AuPd4Tb (F-43m)
functional: PBEsol
enthalpy of formation: -0.6 eV per atom

Mo<sub>3</sub>Se<sub>4</sub> (R-3m, rhombohedral)
functional: rVV10
remark: not the ground state
enthalpy of formation: 0.2 eV per atom

Au<sub>3</sub>TaS<sub>3</sub>Te (R3m, rhombohedral)
functional: r²SCAN
enthalpy of formation: -0.4 eV per atom

NbZrPt<sub>2</sub>S<sub>8</sub> (C2/m, monoclinic)
functional: HSE06
remark: doubtful: it includes the strain energy of another functional's geometry
enthalpy of formation: -0.9 eV per atom

KRbCd<sub>2</sub>Co<sub>2</sub>Cl<sub>12</sub> (C2, monoclinic)
functional: r²SCAN
enthalpy of formation: -1.3 eV per atom

RhAsS (Pmn2<sub>1</sub>, orthorhombic)
functional: PET-MAD-S 1.6 (machine-learned potential)
enthalpy of formation: -0.7 eV per atom

PtCu<sub>2</sub>Al<sub>3</sub> (P-3m1, trigonal)
functional: PBEsol
enthalpy of formation: -0.5 eV per atom

Ni<sub>2</sub>AuIn<sub>4</sub> (R-3m, rhombohedral)
functional: r²SCAN
enthalpy of formation: -0.2 eV per atom

Bi<sub>3</sub>SbSe<sub>3</sub> (P2<sub>1</sub>/m, monoclinic)
functional: HSE06
enthalpy of formation: -0.2 eV per atom

MgCd<sub>3</sub>Se<sub>2</sub>Te<sub>2</sub> (Cmmm, orthorhombic)
functional: PBEsol
enthalpy of formation: -0.5 eV per atom

Zn<sub>8</sub>SeTe<sub>7</sub> (Pmm2, orthorhombic)
functional: PET-OMat-S+D3(BJ) (machine-learned potential)
enthalpy of formation: -0.4 eV per atom

FeAlGe (I4mm, tetragonal)
functional: SCAN
enthalpy of formation: -0.2 eV per atom

Pb2Te5 (C2/m)
functional: WC
remark: doubtful: it relaxed to a cell whose proportions differ from the given one's by over 8%
enthalpy of formation: -0.1 eV per atom

SrFe2O6 (P63/mcm)
functional: PBEsol
remark: not the ground state
enthalpy of formation: -1.6 eV per atom

Zr4CdC2As (P-6m2)
functional: LDA
remark: doubtful: it includes the strain energy of another functional's geometry
enthalpy of formation: -0.8 eV per atom

SnGeSi<sub>2</sub>O<sub>8</sub> (P3, trigonal)
functional: r2SCAN+rVV10
remark: doubtful: it includes the strain energy of another functional's geometry
enthalpy of formation: -2.3 eV per atom

HfPdHg<sub>2</sub> (P4/mmm, tetragonal)
functional: RPA@r2SCAN
enthalpy of formation: -0.1 eV per atom

L12 VPt<sub>3</sub>
functional: r²SCAN
enthalpy of formation: -0.5 eV per atom
experiment: VPt3 (I4/mmm): formation enthalpy -110 kJ/mol (direct synthesis calorimetry at 1473 K)

Zr<sub>8</sub>Pt<sub>4</sub>Zn<sub>3</sub>Hg (Immm, orthorhombic)
functional: LDA
remark: doubtful: it includes the strain energy of another functional's geometry
enthalpy of formation: -0.7 eV per atom

Ag<sub>4</sub>CuIn<sub>3</sub> (P3m1, trigonal)
functional: optB88-vdW
remark: doubtful: it includes the strain energy of another functional's geometry
enthalpy of formation: 0.1 eV per atom

PdNi<sub>4</sub>Ag (F-43m, cubic)
functional: RPA@r2SCAN
remark: doubtful: a missing or small moment may come from starting with too little spin, or none
enthalpy of formation: 0.1 eV per atom

Cr<sub>3</sub>AgS<sub>8</sub> (C2/m, monoclinic)
functional: r²SCAN
remark: doubtful: it includes the strain energy of another functional's geometry
enthalpy of formation: -0.3 eV per atom

Cs<sub>6</sub>H<sub>4</sub>ClF (C2/m, monoclinic)
functional: r²SCAN
enthalpy of formation: -1.0 eV per atom

Al7AsSb6 (I-4m2)
functional: MACE-MPA-0 (machine-learned potential)
enthalpy of formation: -0.2 eV per atom